Calculated properties

Compound & Symmetry & System & Theory & Remark & Result & observed \\
\hline
MnSeF & P3m1 & +1.5% shear strain between [11-20] and [1-100] & MS-PBEl & - & computed band gap 0.00 eV & - \\
Y2Zr2Ir4AlGa & C222 & - & HISS & doubtful: the cell and its end members may not have kept one structure & enthalpy of mixing ΔH$_{mix}$ from the I$\bar{4}$m2 end members YZrIr$_{2}$Al and YZrIr$_{2}$Ga 0.733 meV/atom & - \\
Cs2TeO4 & I-42m & on the lattice of Rb2TeO4 & GGA-PBEsol & without LO-TO splitting & maximum zone-center phonon frequency (no LO-TO splitting) 792 cm^-1 & - \\
NaCaLaCl$_{6}$ & P3 & - & r2SCAN meta-GGA & without LO-TO splitting & maximum zone-center phonon frequency (no LO-TO splitting) 241 cm^-1 & - \\
RuZnGa2 & P4/mmm & - & PET-OMAD-S (machine-learned potential) & doubtful: it relaxed to a cell whose proportions differ from the given one's by over 8% & elastic constant C$_{44}$ 78.12 GPa; VRH Poisson's ratio 0.370; polycrystalline longitudinal sound velocity 4.725 km/s; v$_{t}$ (polycrystal) 2.149 km/s; Debye temperature from elastic constants 301.2 K & - \\
ilmenite LN & - & - & r2SCAN meta-GGA & - & lattice parameter a 5.209 angstrom; lattice parameter c 14.22 angstrom; volumetric mass density 4.409 g cm⁻³; mean nearest-neighbour (NN) spacing 1.936 angstrom & a = 5.212, c = 14.356 Å (diffraction); LiNbO3 (trigonal, R3c): density 4.64 g/cm³ (X-ray density) \\
LiGePSe & R3m & - & HSE12s & - & volume 21.3 Å³ per atom & - \\
CB$_{4}$Cl$_{6}$O & R3m & - & r²SCAN+D3(BJ) & - & computed lowest direct bandgap 4.564 eV & - \\
MgHgSn$_{2}$P$_{4}$ & I$\bar{4}$ & - & GGA-PBEsol & doubtful: two programs disagree under PBEsol & orientationally averaged effective hole mass (harmonic average) 0.207 m₀ & - \\
BaCaAg2P2 & P-3m1 & - & HSE06 hybrid DFT & - & computed band gap 0.58 eV & - \\
KNaSrSn & F$\bar{4}$3m & - & r²SCAN+D3(BJ) & - & computed lowest direct bandgap 1.349 eV & - \\
Cu$_{3}$Al$_{3}$SiSe$_{8}$ & P$\bar{4}$ & - & HSE06 hybrid DFT & - & lowest q = 0 optical phonon frequency ν$_{opt}$ (minus sign if imaginary) 56.17 cm^-1 & - \\
M-type lutetium orthotantalate & C2/c & -0.8% biaxial strain in the (001) plane & r2SCAN meta-GGA & - & static dielectric constant κ 18.6 & unstrained LuTaO4 (M'-type fergusonite, P2/a, P2/c): static permittivity 16.2 (ceramic, 300 K, infrared reflectivity fit) \\
Cu2ZnGeTe3S & Cm & +1.2% uniaxial strain along [010] & HSE06 hybrid DFT & - & computed band gap 0.50 eV & - \\
CaAu$_{4}$ZnIn & I$\bar{4}$m2 & - & DFT-LDA & - & enthalpy of formation -0.47 eV/atom & - \\
ZrSn2S6 & R-3 & - & r²SCAN+rVV10 & - & computed lowest direct bandgap 1.213 eV & - \\
Ti$_{3}$GaC & Pm$\bar{3}$m & - & MS2 & - & DOS near E$_{F}$ (about ±0.4 eV) 0.633 states/eV per atom & - \\
BF$_{2}$ & P2$_{1}$/c & at 1 GPa & PBE0 & - & computed band gap 7.57 eV & - \\
zinc silicon nitride (ZnSiN$_{2}$) & R3m & at 9 GPa & CAM-B3LYP & - & volume 10.1 Å³ per atom & - \\
CsCuTe & P$\bar{6}$m2 & - & GW (G₀W₀@PBEsol) & - & computed band gap 1.30 eV & - \\
CaTiGa & P4/nmm & - & r2SCAN meta-GGA & - & volume 23.1 Å³ per atom & - \\
MgCdS2 & R-3m & - & r2SCAN meta-GGA & - & enthalpy of formation -0.96 eV/atom & - \\
Cs$_{2}$FCl & R$\bar{3}$m & - & M06-2X & - & computed lowest direct bandgap 8.060 eV & - \\
Ti$_{4}$IrAg & P4/mmm & at 8 GPa & GGA-PBEsol & without LO-TO splitting & maximum zone-center phonon frequency (no LO-TO splitting) 361 cm^-1 & - \\
LiTiPdIn & F-43m & - & PBEsol+DMFT & - & highest long-lived on-site d-electron moment in the paramagnetic (PM) phase 0.057 Bohr magnetons; instantaneous d-shell moment (maximum over sites) 1.693 Bohr magnetons & - \\
Ti4AuAsC2 & P-6m2 & - & HSE06 hybrid DFT & - & DOS near E$_{F}$ (about ±0.2 eV) 0.530 states/eV per atom & - \\
CrNiSe$_{2}$ & P$\bar{3}$1m & on the lattice of TiCrSe2 & GGA-PBEsol & - & magnetic moment per atom 0.76 μB per atom & - \\
BaSrZn2In2 & P-3m1 & - & PET-OMat-S (machine-learned potential) & - & lowest q = 0 optical phonon frequency ν$_{opt}$ (minus sign if imaginary) 55.58 cm^-1 & - \\
Ba$_{2}$AuIn$_{3}$ & Cm & -1.5% biaxial strain in the (001) plane & HSE06 hybrid DFT & - & volume 30.7 Å³ per atom & - \\
Ba$_{5}$SrZn$_{2}$ & I4/mmm & - & HSE06 hybrid DFT & - & DOS near E$_{F}$ (about ±0.4 eV) 0.979 states/eV per atom; shear modulus (VRH average) 8.84 GPa; Young's modulus E in the Hill approximation 21.51 GPa; frequency of the highest optical mode at Γ in the computed cell 96.61 cm^-1; enthalpy of mixing ΔH$_{mix}$ from the P4/mmm end members Sr$_{3}$Zn and Ba$_{3}$Zn -8.080 meV/atom; VRH Poisson's ratio 0.216 & - \\
SrHOBr & P6$_{3}$mc & - & HSEsol+SOC & - & conduction-band effective mass 0.34 m₀ & - \\
phi-AgIn$_{2}$ & I4/mcm & at 0.5 GPa & HSE06 hybrid DFT & - & computed band gap 0.00 eV & AgIn2 (C16, I4/mcm) at ambient pressure: band gap 0 eV (a metal, no gap) \\